Q: What does DFT (PBEsol) give for Zn3PbTe4 (P63mc)?
A: The average volume per atom is 31.8 Å3/atom.

Q: What does DFT (PBEsol) give for a 2D slab of GeBi2Te4 (uniaxial ε = +1% along the shortest lattice translation)?
A: The EA is 4.28 eV.

Q: What does DFT (PBEsol) give for TaPbSe2 (#187)?
A: The N(E) within ~0.2 eV of EF is 0.443 states/eV per atom and the Fermi velocity averaged over the Fermi surface is 4.936 10⁵ m/s.

Q: What does DFT-LDA give for a 2D slab of BiSbSe3 (biaxial strain ε∥ = +0.75%)?
A: The electron effective mass is 0.10 m_0.

Q: What does PET-MAD-S 1.6 (machine-learned potential) give for InGa6ScN8 (#111)?
A: The Voigt–Reuss–Hill shear modulus is 87.02 GPa, the E_Hill is 223.8 GPa, the second-order elastic constant C11 is 242.6 GPa, the second-order elastic constant C12 is 140.7 GPa, the second-order elastic constant C13 is 140.1 GPa and the second-order elastic constant C33 is 242.4 GPa.

Q: What does LAK give for Zr2TiVSi4 (#25) (under 12 GPa)?
A: The calculated energy gap is 0.00 eV.

Q: What does MACE-MPA-0+D3(BJ) (machine-learned potential) give for ScZnInO4 (#160) (ε_biax = +2% in the (0001) plane)?
A: The average volume per atom is 13.1 Å3/atom.

Q: What does r2SCAN meta-GGA give for GaAs (ε_biax = +2.4% in the (110) plane)?
A: The average volume per atom is 23.7 Å3/atom.
In the lab, unstrained GaAs (F-43m) shows a volume of 22.59 Å³/atom (diffraction).

Task: estimate the r2SCAN meta-GGA result for Ti3Ta3Ru4Cu2 (P-3m1) (-2.4% biaxial strain in the (0001) plane) (remark: doubtful: the average over energy may be far from the value at the Fermi level itself, and can even change the other way).
Answer: N(E) within ~0.4 eV of EF 0.494 states/eV per atom

Task: estimate the rev-vdW-DF2 result for PtP2SnSe6 (#5) (-0.5% [001] uniaxial strain).
Answer: calculated energy gap 0.56 eV

Task: estimate the HSE06@PBE result for zinc-blende BP (+3% axial strain along [111] at fixed cross-section).
Answer: calculated minimum vertical band gap 3.778 eV
When BP (F-43m) is measured, the smallest direct gap is 4.25 eV (film, photo- and electroreflectance).

Q: What does mBJ give for Ge2SSe (#31)?
A: The hole eff. mass (directional harmonic avg.) is 0.417 m_0.

Task: estimate the DFT (PBEsol) result for Cu3TaSe4 (P-43m).
Answer: Hill-averaged Poisson ratio 0.241, polycrystalline P-wave velocity 3.322 km s⁻¹, speed of sound (shear waves, polycrystal) 1.941 km s⁻¹ and Debye temperature ΘD from the average sound velocity 228.8 K

Q: What does DFT (PBE) give for SrTiO3 (#194) (ε_biax = +1.2% in the (0001) plane)?
A: The hole eff. mass (directional harmonic avg.) is 1.545 m_0, the strain energy is 3.002 meV/atom and the avg. in-plane stress (+ = tension) is 3.383 GPa.

Task: estimate the HSE06@PBE result for wurtzite MgO (P63mc) (-0.8% uniaxial strain along [11-20]).
Answer: calculated minimum vertical band gap 5.111 eV
When unstrained MgO (rocksalt, Fm-3m) is measured, the band gap is 7.5 eV (approximate value).

Task: estimate the DFT (PBEsol) result for beta-brass (CuZn).
Answer: N(E) within ~0.2 eV of EF 0.245 states/eV per atom, Fermi velocity averaged over the Fermi surface 13.53 10⁵ m/s, Voigt–Reuss–Hill shear modulus 38.23 GPa, E_Hill 104.8 GPa, second-order elastic constant C11 144.0 GPa and second-order elastic constant C12 130.6 GPa
Measurements on it find a shear modulus of 36.9 GPa (298 K, Hill average of single-crystal elastic constants, ultrasonic), a C11 of 129.1 GPa (experiment) and a C12 of 109.7 GPa (experiment). Measurements on CuZn (bcc) find a Young's modulus of 98.067 GPa (polycrystal).